Computed values

C11b WSi2, vanadium-for-W substitution, under -1.2% of biaxial strain in the (001) plane, 1 in 9; PBEsol; substitution energy -0.45 eV
W2MoTe4Se2, sheet; HSE06@PBE; EA 3.38 eV
ZrSiO4 in P2, No. 3; LDA; atomic volume 16.1 A^3/atom; vs experiment: ZrSiO4 (I41/amd): volume 10.94 Å³/atom (diffraction)
NbW in Pm-3m; PBE; D(E) averaged from about 0.4 eV below to about 0.4 eV above E_F 0.687 states/eV per atom; G_VRH 80.92 GPa; E_Hill 217.8 GPa; mixing energy relative to Nb and W in the Im-3m structure -43.03 meV/atom; isotropic Poisson ratio (VRH) 0.346; isotropic aggregate V_P 5.029 km s⁻¹
Y2Sc3AlN6 in Pmmm; PET-OMat-S (machine-learned potential) (remark: doubtful: the cell and its end members may not have kept one structure); energy relative to the composition-weighted average of YSc2N3 and YAl2N3 in their Pmmm forms 38.48 meV/atom
ordered Hf0.5Zr0.5Se2 in P-3m1, No. 164, under +1.5% of biaxial strain in the (0001) plane; r2SCAN+rVV10; calculated widest DOS gap near the Fermi level E_F 0.673 eV; calculated electronic gap between occupied and empty levels 0.673 eV
Fe2CoAu in Pmmm; PBE; isotropic Poisson ratio (VRH) 0.357; isotropic aggregate V_P 4.422 km s⁻¹; polycrystalline transverse sound velocity 2.083 km s⁻¹; Debye temperature (elastic) 294.9 K
tetragonal perovskite SrHfO3; PBEsol; directional harmonic mean hole mass ⟨1/m_h*⟩⁻¹ 2.250 m_0; highest Γ-point phonon frequency of the simulation cell 827.5 cm^-1